Simulation summary

* ordered CaSn₀.₅Ge₀.₅Se₂ (P2/m, No. 10), (001) biaxial strain, ε = -2.25%: r2SCAN meta-GGA theoretical smallest direct gap 1.325 eV
* Cs₂PoBrCl₅ (I4mm, No. 107), (100) biaxial strain, ε = +3%: DD-r²SCANH theoretical smallest direct gap 5.534 eV
* Rb₂PtTe₂ (Immm, No. 71): HSE06 hybrid DFT theoretical smallest direct gap 2.261 eV
* SrGeSe₂ (Cm, No. 8): r²SCAN0 theoretical smallest direct gap 2.658 eV
* HgAlSI (P3m1, No. 156): HSE06 hybrid DFT theoretical smallest direct gap 1.511 eV
* MgCd2S3 (I-4m2), +1% uniaxial strain along [001]: vdW-DF-C09 theoretical smallest direct gap 1.794 eV
* fluorite-type SrCl₂ (Fm3̄m, No. 225), uniaxial ε_[110] = -2.4%, ε⊥ = 0: PBEsol+D3(BJ) theoretical smallest direct gap 5.263 eV [expt.: unstrained SrCl2 (Fm-3m): band gap 7.5 eV (Cl K and L2)]
* KBa₂InBr₆ (R3, No. 146): B1WC theoretical smallest direct gap 4.559 eV
* chalcopyrite CdSiAs₂: B3LYP+SOC theoretical smallest direct gap 1.245 eV [expt.: band gap 1.6 eV]
* Cs₂NaAlF₆ (Fm3̄m, No. 225): HSE06 hybrid DFT theoretical smallest direct gap 9.056 eV
* GeAs₂Te₄ (R3̄m, No. 166), (0001) biaxial strain, ε = -1.2%: HSE06 hybrid DFT theoretical smallest direct gap 0.576 eV
* LiZnPO₄ (I4̄, No. 82), +1% [100] uniaxial strain: HSE06 hybrid DFT theoretical smallest direct gap 7.148 eV
* YAg₂GaS₄ (I4̄, No. 82), using the ScAg₂GaS₄ cell parameters: HSE06 hybrid DFT theoretical smallest direct gap 2.942 eV
* AgCuCdSiTe₄ (I4̄, No. 82), (110) biaxial strain, ε = +2%: CAM-B3LYP+SOC theoretical smallest direct gap 3.131 eV, energy relative to the unstrained cell 6.379 meV/atom, mean in-plane stress, positive in tension 1.646 GPa
* ordered MgS₀.₂Se₀.₈ (Immm, No. 71), under an applied pressure of 6 GPa: DD-RSH-CAM theoretical smallest direct gap 3.228 eV
* Al4BP5 (R3m): DD-PBE0 theoretical smallest direct gap 1.864 eV
* ordered In₀.₂Ga₀.₈N (I4̄, No. 82): HISS+SOC theoretical smallest direct gap 3.128 eV [expt.: In0.2Ga0.8N (alloy, P63mc): band gap 2.66 eV (film, 45 nm, band-edge photoluminescence peak)]
* B2NP (Pmc21), -3.6% biaxial strain in the (100) plane, other dimensions held: DFT (PBEsol) theoretical smallest direct gap 0.492 eV
* spinel Mg₂GeO₄, +1.5% [001] uniaxial strain: HISS theoretical smallest direct gap 6.548 eV, energy relative to the unstrained cell 1.644 meV/atom, uniaxial stress, positive in tension 3.553 GPa [expt.: Mg2GeO4 (spinel, Fd-3m): optical gap 5.1 eV (film, spectroscopic ellipsometry)]
* BaCaS2O8 (R-3): r2SCAN meta-GGA theoretical smallest direct gap 6.931 eV
* BaMg₂Sb₂ (P3̄m1, No. 164): HSE06 hybrid DFT theoretical smallest direct gap 2.100 eV
* CaTa₂O₆ (C2/m, No. 12): GW (G0W0@r²SCAN) theoretical smallest direct gap 6.373 eV
* BaMoO₄ (Cmcm, No. 63): HSE06 hybrid DFT theoretical smallest direct gap 5.519 eV [expt.: BaMoO4 (scheelite, I41/a): optical gap 4.3 eV (powder, solid-state synthesis at 900 C, crystallite size 154 nm, UV-Vis absorption)]
* chalcopyrite CuGaS₂, +1.5% biaxial strain in (001), no Poisson relaxation: HSE06 hybrid DFT theoretical smallest direct gap 2.019 eV, energy relative to the unstrained cell 4.388 meV/atom, mean in-plane stress, positive in tension 2.377 GPa [expt.: unstrained CuGaS2 (chalcopyrite, I-42d): band gap 2.4 eV (direct)]
* CaSn₂Te₃ (Immm, No. 71): PBEsol0 theoretical smallest direct gap 1.485 eV
* Ga₂O₃ (R3m, No. 160), (0001) biaxial strain, ε = -1%: HSE06 hybrid DFT theoretical smallest direct gap 3.897 eV [expt.: unstrained Ga2O3 (β, monoclinic, C2/m): smallest direct gap 4.76 eV]
* AsF3 (Pna21), at 4.5 GPa: r²SCAN0+SOC theoretical smallest direct gap 7.699 eV
* LiHfIrGe (F-43m): HSE06 hybrid DFT theoretical smallest direct gap 2.364 eV
* Ir2SbAsSe2 (P21), -1.5% uniaxial strain along [001]: HSE06 hybrid DFT theoretical smallest direct gap 2.101 eV
* K₂ZnO₂ (Ibam, No. 72): evGW0@r²SCAN theoretical smallest direct gap 4.402 eV
* InAl2P3 (I-4m2), +3% uniaxial strain along [001]: HSE06 hybrid DFT theoretical smallest direct gap 2.592 eV
* ZrSiC₂ (Cm, No. 8): CAM-B3LYP theoretical smallest direct gap 4.008 eV